Calculated properties

Cd2HgZnS4 (P3m1)
functional: SevenNet-0 (machine-learned potential)
mean atomic volume: 24.9 Å3/atom

Si3GeSn2 (No. 44), -1% uniaxial strain along [010]
functional: PBEsol
mean atomic volume: 24.8 Å3/atom

NdFeGaAl3 (No. 51)
functional: PBE
mean atomic volume: 17.9 Å3/atom

ordered W0.75Mo0.25O3 (No. 25), +0.75% biaxial strain in the (100) plane
functional: PBEsol
mean atomic volume: 14.1 Å3/atom

Zr3N4 (No. 227)
functional: MACE-MPA-0 (machine-learned potential)
mean atomic volume: 13.8 Å3/atom
lab value: Zr3N4 (I-43d): volume 10.94 Å³/atom (diffraction)

ScCuTi2O6 (No. 121)
functional: optB88-vdW
mean atomic volume: 10.7 Å3/atom

Ti2CO2 (No. 119)
functional: PBEsol
mean atomic volume: 12.6 Å3/atom

Co3Pt2Ni3 (P4mm)
functional: PBE
mean atomic volume: 12.2 Å3/atom

3C-SiC
functional: RPBE
mean atomic volume: 10.6 Å3/atom
lab value: volume 10.35 Å³/atom (diffraction)

Ga2Al2AsP3 (No. 42)
functional: SevenNet-l3i5 (machine-learned potential)
mean atomic volume: 21.4 Å3/atom

ZnSeO4 (Cmcm)
functional: PBE
mean atomic volume: 12.9 Å3/atom

In2GaAs2Sb (No. 164)
functional: r2SCAN
mean atomic volume: 23.3 Å3/atom

AgLiSb2F12 (No. 166), at 7.5 GPa
functional: PET-MAD-S 1.6 (machine-learned potential)
mean atomic volume: 14.9 Å3/atom

ordered Ge0.5Si0.5O2 (No. 46)
functional: PET-OMat-S (machine-learned potential)
mean atomic volume: 20.9 Å3/atom

GaAlO3 (No. 161), at 5 GPa
functional: PBEsol
mean atomic volume: 8.9 Å3/atom

Ga3B3N5As (No. 156)
functional: r2SCAN+rVV10
mean atomic volume: 10.0 Å3/atom

NaGeI3 (No. 11)
functional: PET-OMat-S (machine-learned potential)
mean atomic volume: 41.8 Å3/atom

Al2PAs (R3m), -0.5% uniaxial strain along [0001]
functional: GFN1-xTB (tight binding)
mean atomic volume: 21.4 Å3/atom

ReSSe (No. 186)
functional: PBE+D3(BJ)
mean atomic volume: 17.9 Å3/atom

LuFeCrO4 (No. 160), +1.2% uniaxial strain along [0001]
functional: CHGNet 0.3.0 (machine-learned potential)
mean atomic volume: 12.8 Å3/atom

LaRh2InBi (No. 107)
functional: PBEsol
mean atomic volume: 22.4 Å3/atom

Cd3SeTe2 (No. 156), -1.2% uniaxial strain along [0001]
functional: PET-MAD-S 1.6 (machine-learned potential)
mean atomic volume: 32.9 Å3/atom

SnWO5 (No. 26), -2% uniaxial strain along [001]
functional: MACE-MPA-0 (machine-learned potential)
mean atomic volume: 17.0 Å3/atom

Sc2InGaS6 (No. 8)
functional: PET-OMat-S (machine-learned potential)
mean atomic volume: 22.4 Å3/atom